Simulation summary

Task: estimate the HISS result for Cu3Ir2(10-11) (No. 166) (6.9 Å thin film).
Answer: calculated band gap 0.00 eV

Q: What does HSE06+D3(BJ) give for HfTiSnS6 (Cm)?
A: The calculated band gap is 1.32 eV.

Q: What does r2SCAN meta-GGA give for AgCaSr(100) (No. 107) (3.8 Å thin film)?
A: The calculated band gap is 0.00 eV.

Q: What does HSE06 hybrid DFT give for Sc2Pt2Se7 (Fd-3m)?
A: The calculated band gap is 0.17 eV.

Q: What does HISS give for the (001) surface of RhNbO4 (P2/c) (7.7 Å film)?
A: The calculated band gap is 2.57 eV.

Q: What does DFT (PBEsol) give for BInP2 (No. 160)?
A: The calculated band gap is 0.00 eV.

Task: estimate the HSE06 hybrid DFT result for ordered Ta0.5Nb0.5W(110) (No. 225) (9.1 Å thin film).
Answer: calculated band gap 0.00 eV

Q: What does HSE06 hybrid DFT give for a (0001)-oriented slab of HfPd3 (around 12 angstroms thick, outermost palladium swapped out for platinum)?
A: The calculated band gap is 0.00 eV.

Task: estimate the HSE06 hybrid DFT result for Al5NbRu6(001) (No. 71) (12.7 Å thin film).
Answer: calculated band gap 0.00 eV

Task: estimate the SCAN result for ordered Cd0.25Mg0.625Zn0.125Te (No. 38).
Answer: calculated band gap 2.00 eV

Q: What does HSE06 hybrid DFT give for Fe9Se2S6 (I4/mmm) (remark: doubtful)?
A: The calculated band gap is 0.00 eV.

Q: What does HSE06 hybrid DFT give for Ru2Si2Yb(100) (No. 139) (8.3 Å thin film)?
A: The calculated band gap is 0.00 eV.

Q: What does HSE06 hybrid DFT give for the (001) surface of MgV4S8 (F-43m) (4.9 Å film) (remark: doubtful: the cells may be in different spin or electronic states, so their differences needn't come from the stated change)?
A: The calculated band gap is 1.29 eV.

Task: estimate the DFT (PBEsol) result for HfPtSr(100) (No. 129) (11.7 Å thin film).
Answer: calculated band gap 0.00 eV

Task: estimate the r²SCAN+D3(BJ) result for a two-dimensional structure of Pd2S3 (No. 59) (2L).
Answer: calculated band gap 0.39 eV

Q: What does r2SCAN meta-GGA give for the (110) surface of Rb2KOCl (Cmcm) (7.9 Å film)?
A: The calculated band gap is 1.09 eV.

Q: What does mBEEF give for Ga4Nb2Ti(101) (No. 139) (12.6 Å thin film)?
A: The calculated band gap is 0.00 eV.

Q: What does DFT (PBEsol) give for Ga3Ti2Zn (No. 10)?
A: The calculated band gap is 0.00 eV.

Task: estimate the DFT (PBEsol) result for Mg2PbS3(11-20) (No. 164) (7.6 Å thin film).
Answer: calculated band gap 1.54 eV

Task: estimate the HSE06 hybrid DFT result for vacancy-ordered double perovskite Cl6Cs2Zr(110) (14.6 Å thin film).
Answer: calculated band gap 5.05 eV
Experiment gives Cl6Cs2Zr (Fm-3m) an optical gap of 4.77 eV (nanostructure, UV-visible absorption onset).

Q: What does DFT (PBEsol) give for CuDySn(11-20) (No. 186) (4.5 Å thin film)?
A: The calculated band gap is 0.00 eV.

Task: estimate the HSE06 hybrid DFT result for GeLaRh(110) (No. 109) (12.2 Å thin film).
Answer: calculated band gap 0.00 eV

Q: What does HSE06 hybrid DFT give for AgPdY2 (No. 123)?
A: The calculated band gap is 0.00 eV.

Q: What does HSE06 hybrid DFT give for the (10-10) surface of V2Mo3Cr4 (P-3m1) (3.6 Å film)?
A: The calculated band gap is 0.00 eV.